Simulation summary

CdHfN<sub>2</sub> [R-3m] was studied in r2SCAN+SOC, where its volume equals 12.7 Å³/atom.
Within rev-vdW-DF2, skippenite (Bi2Se2Te) [R-3m] (at 6 GPa) is found to have a volume of 27.5 Å³/atom. Experiment gives Bi2Se2Te (R-3m) at ambient pressure a volume of 29.43 Å³/atom (diffraction).
Within r2SCAN meta-GGA, ordered AlP<sub>0.8</sub>As<sub>0.2</sub> [I-4m2] is found to have a volume of 20.9 Å³/atom.
Within r2SCAN meta-GGA, B<sub>2</sub>AsN [P-4m2] (+0.5% (001) biaxial strain) is found to have a volume of 9.6 Å³/atom.
NbCr<sub>3</sub>C<sub>4</sub> [Pm-3m] was studied in HISS, where its volume equals 9.7 Å³/atom.
Co<sub>3</sub>Si [Pm-3m] was studied in OFR2, where its volume equals 10.1 Å³/atom.
Within r2SCAN-L, In2AlN3 [I-4m2] is found to have a volume of 13.8 Å³/atom.
Within TM, AlCu3 [P4/mmm] is found to have a volume of 11.9 Å³/atom.
Pb2Zn2SSe3 [R3m] was studied in r2SCAN meta-GGA, where its volume equals 28.5 Å³/atom.
Within AM05, CsRbNaAlH<sub>6</sub> [F-43m] (-0.5% (001) biaxial strain) is found to have a volume of 14.9 Å³/atom.
Within DFT-LDA, WTa<sub>3</sub> [Cmmm] is found to have a volume of 16.7 Å³/atom.
CaMgAgAuZn [C222<sub>1</sub>] was studied in HSE06 hybrid DFT, where its volume equals 21.8 Å³/atom.
Within HISS, TaTiSiC<sub>3</sub> [P3m1] is found to have a volume of 12.4 Å³/atom.
MgCu<sub>2</sub>Te<sub>2</sub> [R-3m] was studied in PET-OMAD-S (machine-learned potential), where its volume equals 21.5 Å³/atom.
TiVC<sub>2</sub> [P6<sub>3</sub>/mmc] was studied in MACE-MPA-0 (machine-learned potential), where its volume equals 9.5 Å³/atom.
KZn2InSe4 [I222] was studied in DFT (PBEsol), where its volume equals 27.1 Å³/atom.
VNO<sub>5</sub> [P4/nmm] was studied in PET-OMat-S+D3(BJ) (machine-learned potential), where its volume equals 10.7 Å³/atom.
Within rVV10, Y<sub>2</sub>H<sub>2</sub>ClI<sub>3</sub> [P3m1] is found to have a volume of 25.0 Å³/atom.
Within r2SCAN+SOC, HfNb2CN2 [Immm] is found to have a volume of 11.3 Å³/atom.
Within SevenNet-0 (machine-learned potential), CaRh<sub>2</sub>TlGe [I4mm] (at 5 GPa) is found to have a volume of 19.6 Å³/atom.
Within r2SCAN meta-GGA, CaZr<sub>2</sub>TeO<sub>8</sub> [Cmmm] (-1.5% (001) biaxial strain) is found to have a volume of 12.6 Å³/atom.
CaEu<sub>2</sub>La<sub>3</sub>Zn<sub>3</sub>In<sub>3</sub> [Imm2] was studied in HSE12s, where its volume equals 29.8 Å³/atom.
TiSi2-type RuAl<sub>2</sub> (at 8 GPa) was studied in DFT-LDA, where its volume equals 12.9 Å³/atom.
Within HSE06 hybrid DFT, Cs<sub>3</sub>Rb<sub>3</sub>Cl<sub>2</sub>Br<sub>4</sub> [C2] is found to have a volume of 44.0 Å³/atom.